| compound | symmetry | experiment | functional | result |
|---|---|---|---|---|
| Fe₅O₇ | Cm | - | r2SCAN+U | calculated smallest direct band-gap energy Eg,dir 0.90 eV |
| CaMnSi | P4/nmm | - | DFT-HSE06 | calculated smallest direct band-gap energy Eg,dir 0.46 eV |
| CuIn₃Sb₂Te₂ | P4̄m2 | - | DFT-HSE06 | calculated smallest direct band-gap energy Eg,dir 0.51 eV; density 5.73 g cm⁻³; energy above the lowest-energy combination of other phases 9 meV per atom |
| HfO₂ | Pca2₁ | HfO2 (amorphous): band gap 5.7 eV (electron energy loss spectroscopy); HfO2 (monoclinic, P21/c): smallest direct gap 5.61 eV (powder, 300 K, diffuse reflectance) | DFT-HSE06 | calculated smallest direct band-gap energy Eg,dir 6.33 eV; calculated SOC-corrected band gap 6.05 eV |
| Cu2InGaSeS3 | P1 | - | DFT-HSE06 | calculated smallest direct band-gap energy Eg,dir 1.50 eV |
| CdZn₂S₃ | Cmc2₁ | - | DFT-HSE06 | calculated smallest direct band-gap energy Eg,dir 2.86 eV; calculated SOC-corrected band gap 2.84 eV; density 4.34 g cm⁻³; energy above the lowest-energy combination of other phases 5 meV per atom |
| Sc₂GeO₅ | P2₁/c | - | DFT-HSE06 | calculated smallest direct band-gap energy Eg,dir 5.88 eV; calculated SOC-corrected band gap 5.84 eV |
| Pb3TiO5 | P21 | - | DFT-HSE06 | calculated smallest direct band-gap energy Eg,dir 3.79 eV |
| CuHg₂BSe₄ | I4̄2m | - | DFT-HSE06 | calculated smallest direct band-gap energy Eg,dir 0.85 eV |
| ZnSe | P6222 | ZnSe (F-43m): band gap 2.6 eV (300 K); ZnSe (zincblende, F-43m): density 5.27 g/cm³ | HSE06+D3 | calculated smallest direct band-gap energy Eg,dir 1.93 eV; density 6.01 g cm⁻³; energy above the lowest-energy combination of other phases 138 meV per atom |
| Pb2P2S6 | P21/c | band gap 2.57 eV | DFT-HSE06 | calculated smallest direct band-gap energy Eg,dir 3.10 eV |
| Al2MoO6 | P42/mnm | - | DFT-HSE06 | calculated smallest direct band-gap energy Eg,dir 2.34 eV; density 4.77 g cm⁻³; energy above the lowest-energy combination of other phases 107 meV per atom |
| ZrSiTe₄ | Cmc2₁ | - | DFT-HSE06 | calculated smallest direct band-gap energy Eg,dir 0.78 eV |
| SrAg2GeS4 | I222 | - | DFT-HSE06 | calculated smallest direct band-gap energy Eg,dir 1.61 eV |
| In₂GeTe₄ | I4̄ | - | DFT-HSE06 | calculated smallest direct band-gap energy Eg,dir 1.68 eV |
| BaSrNBr | R3m | - | DFT-HSE06 | calculated smallest direct band-gap energy Eg,dir 2.54 eV; density 4.94 g cm⁻³; energy above the lowest-energy combination of other phases 5 meV per atom |